{"formula": "Sb6S2Se4Te3", "sg": "P1, no. 1", "case": "neutral V_S center (site 1 of 2), simulation box of 30 atoms", "xc": "r2SCAN0", "computed widest gap near the Fermi level [eV]": 1.071, "computed gap between filled and empty levels [eV]": 1.071}
{"formula": "hexagonal GaInO3", "sg": "P6_3/mmc, no. 194", "case": "Fe_In center, substitution level 1/6", "experiment": "undoped GaInO3 (β-Ga2O3 type, C2/m): band gap = 3.3 eV (approximate)", "xc": "RS-DDH", "computed widest gap near the Fermi level [eV]": 3.709, "computed gap between filled and empty levels [eV]": 3.709, "net spin moment of the cell [μB]": 5, "largest spin moment on one atom [μB]": 4.256}
{"formula": "RbGeSbBr6", "sg": "P312, no. 149", "case": "neutral Li_i center, simulation box of 27 atoms", "xc": "WC", "remark": "doubtful: the cell's symmetry or starting geometry may have kept it from a lower structure", "computed widest gap near the Fermi level [eV]": 2.042, "computed gap between filled and empty levels [eV]": 0.369}
{"formula": "Cu3V2O8", "sg": "P21/c", "case": "Si substituting for V, 1 in 4", "experiment": "Cu3V2O8 (phase not stated): band gap = 2.0 eV (n-type, approximate)", "xc": "HISS", "remark": "not the ground state; doubtful: the cell isn't fully relaxed", "computed widest gap near the Fermi level [eV]": 2.376, "computed gap between filled and empty levels [eV]": 2.376, "net spin moment of the cell [μB]": 5, "largest spin moment on one atom [μB]": 0.807}
{"formula": "Al8PAs5Sb2", "sg": "Cm, no. 8", "case": "neutral V_Al center (site 5 of 8), simulation box of 32 atoms", "xc": "LDA", "remark": "doubtful: the cells may be in different spin or electronic states, so their differences needn't come from the stated change", "computed widest gap near the Fermi level [eV]": 0.307}
{"formula": "Bi2Si3O9", "sg": "P63/m", "xc": "HSE06", "computed widest gap near the Fermi level [eV]": 5.026, "computed gap between filled and empty levels [eV]": 5.026}
{"formula": "M'-YTaO4", "sg": "P2/c", "case": "Ru substituting for Ta, 1 in 4", "experiment": "undoped YTaO4 (P2/c): band gap = 5.1 eV (powder, absorption edge and luminescence excitation)", "xc": "LDA", "remark": "doubtful", "computed widest gap near the Fermi level [eV]": 1.091}
{"formula": "alpha-SnF2", "xc": "r2SCAN", "computed widest gap near the Fermi level [eV]": 3.418, "computed gap between filled and empty levels [eV]": 3.418}
{"formula": "tetragonal TiSrO3", "experiment": "band gap = 3.22 eV (perovskite, single crystal, 8 K, photoluminescence)", "xc": "HSE06", "computed widest gap near the Fermi level [eV]": 3.386, "computed gap between filled and empty levels [eV]": 3.386}
{"formula": "Zn8S4Se3Te", "sg": "Pmm2, no. 25", "case": "neutral V_Se center (site 2 of 2), simulation box of 32 atoms", "xc": "PBEsol", "computed widest gap near the Fermi level [eV]": 1.046, "computed gap between filled and empty levels [eV]": 1.046}
{"formula": "chalcopyrite MgSiAs2", "sg": "I-42d", "experiment": "band gap = 1.83 eV", "xc": "HISS", "computed widest gap near the Fermi level [eV]": 2.062, "computed gap between filled and empty levels [eV]": 2.062}
{"formula": "bromide of Millon's base (Hg2NBr)", "xc": "PBEsol", "computed widest gap near the Fermi level [eV]": 1.028, "computed gap between filled and empty levels [eV]": 1.028}
{"formula": "ZnTlLiSe2", "sg": "P3m1, no. 156", "case": "Sb_Se center (next to 1 Li and 3 Zn), substitution level 1/12", "xc": "DD-r2SCANH", "computed widest gap near the Fermi level [eV]": 1.034, "computed gap between filled and empty levels [eV]": 0.000}
{"formula": "PbCaSr2Te4", "sg": "P2/m, no. 10", "case": "neutral O_i center, simulation box of 32 atoms", "xc": "AK13", "computed widest gap near the Fermi level [eV]": 2.221, "computed gap between filled and empty levels [eV]": 2.221}
{"formula": "SrCuInS3", "sg": "Cmcm", "case": "N substituting for S (6-fold site), 1 in 18", "xc": "HSE06", "remark": "doubtful: a hybrid seldom loses a moment, so this one has probably kept a false state from its start", "computed widest gap near the Fermi level [eV]": 1.298, "computed gap between filled and empty levels [eV]": 0.000, "net spin moment of the cell [μB]": 0.000, "largest spin moment on one atom [μB]": 0.087}
{"formula": "Fe-langasite Sr3Fe3Si2NbO14", "case": "Ge_Si center, substitution level 1/6", "xc": "HSE06", "remark": "not the ground state", "computed widest gap near the Fermi level [eV]": 3.741, "computed gap between filled and empty levels [eV]": 3.741, "net spin moment of the cell [μB]": 45, "largest spin moment on one atom [μB]": 4.017}
{"formula": "Ge2Sb4Se3Te5", "sg": "Cm, no. 8", "xc": "HSE06", "computed widest gap near the Fermi level [eV]": 0.325, "computed gap between filled and empty levels [eV]": 0.325}
{"formula": "InZn2PN4", "sg": "Pmn2_1, no. 31", "case": "Hg_Zn center, substitution level 1/8", "xc": "DSH", "computed widest gap near the Fermi level [eV]": 2.861, "computed gap between filled and empty levels [eV]": 2.861}
{"formula": "SnSr2O4", "sg": "P4_2/ncm, no. 138", "case": "Hf_Sn center, substitution level 1/4", "experiment": "undoped SnSr2O4 (Cmce): optical gap = 4.6 eV (roughly, at an unstated temperature, by optical absorption)", "xc": "LDA", "computed widest gap near the Fermi level [eV]": 2.942, "computed gap between filled and empty levels [eV]": 2.942}
{"formula": "AlGa7P6As2", "sg": "Cmm2, no. 35", "case": "B_Ga center (site 5 of 5), 7.14% B doping", "xc": "evGW@r2SCAN", "computed widest gap near the Fermi level [eV]": 1.726, "computed gap between filled and empty levels [eV]": 1.726}
{"formula": "shcherbinaite (V2O5)", "experiment": "band gap = 2.2 eV (indirect)", "xc": "DD-PBE0", "computed widest gap near the Fermi level [eV]": 3.242, "computed gap between filled and empty levels [eV]": 3.242}
{"formula": "In5AlP2As4", "sg": "P3m1", "case": "Ti substituting for In (site 2 of 5), 5% Ti", "xc": "HSE12s", "remark": "doubtful", "computed widest gap near the Fermi level [eV]": 1.031}
{"formula": "NiCsC3N3S3", "sg": "P2_1/c, no. 14", "case": "neutral V_N center (site 2 of 3), simulation box of 44 atoms", "xc": "HISS", "computed widest gap near the Fermi level [eV]": 2.484, "computed gap between filled and empty levels [eV]": 2.484, "net spin moment of the cell [μB]": 7, "largest spin moment on one atom [μB]": 1.734}
{"formula": "Pt4HfS2Se8", "case": "Sb_Se center (site 6 of 8) in a sheet, substitution level 1/16", "xc": "PBEsol", "remark": "doubtful: the cells may differ in a second way, such as a distortion that only some of them made, so their differences needn't come from the stated change", "computed widest gap near the Fermi level [eV]": 0.811}